Computed values

[PET-OMAD-S (machine-learned potential)] hexagonal ZrCo3B2 [P6/mmm, #191], uniaxial [11-20] strain of -1%: lowest q = 0 optical phonon frequency ν_opt (minus sign if imaginary) = 136.4 cm-1
[GGA-PBE] CoAuGa2Al2 [R-3m]: mean atomic volume = 17.2 Å^3/atom
[PBE+D3(BJ)] trigonal NbMoSSe3 [P3m1, #156], uniaxial [1-100] strain of +2%: average lateral strain = -0.394 %
[PET-OMat-S (machine-learned potential)] cubic Sn3C5 [P-43m, #215]: mean atomic volume = 13.1 Å^3/atom
[PW91] hexagonal Cd3Y2Pb3 [P-6m2, #187]: calculated bandgap energy = 0.00 eV
[DFT-LDA] orthorhombic Hf4W3 [Imm2, #44], same cell size and shape as Hf4Nb3: average DOS within approximately ±0.2 eV of the Fermi level = 1.125 states/eV per atom
[GGA-PBEsol] monoclinic Ga3NPAs [Cm, #8], ε_biax = +1% in the (001) plane: average DOS within approximately ±0.4 eV of the Fermi level = 0.032 states/eV per atom, elastic strain energy = 1.795 meV atom⁻¹, mean biaxial stress (tension positive) = 1.682 GPa
[PET-MAD-S 1.6 (machine-learned potential)] monoclinic Ge4Bi3SbTe10 [Pm, #6]: mean atomic volume = 33.1 Å^3/atom
[GGA-PBE] Heusler Co2FeGe [Fm-3m] (remark: doubtful): average DOS within approximately ±0.2 eV of the Fermi level = 0.703 states/eV per atom, electron spin polarization in an energy window around E_F = -45.98 %
[GGA-PBEsol] wurtzite InSb [P63mc]: mean atomic volume = 34.6 Å^3/atom; vs experimental value: InSb (F-43m): volume 33.98 Å³/atom (diffraction)
[GGA-PBEsol] hexagonal Co3Cu [P-6m2, #187]: intraband plasma energy for polarisation parallel to the c axis = 5.210 eV, orientationally averaged ρλ figure of merit = 7.032 10⁻¹⁶ Ω m², ρλ perpendicular to the c-axis = 6.414 10⁻¹⁶ Ω m², ρ_0λ along c = 8.711 10⁻¹⁶ Ω m²
[GGA-PBE] hexagonal Ir2Cu3Al3 [P-6m2, #187], external pressure of 2 GPa: a = 4.208 Å, c-axis lattice parameter = 7.654 Å, density = 9.281 g/cm³, average distance from each atom to its closest neighbor = 2.463 Å, shortest Cu–X distance (X in the first shell) = 2.429 Å, longest center-to-vertex distance in the Cu coordination polyhedron = 2.735 Å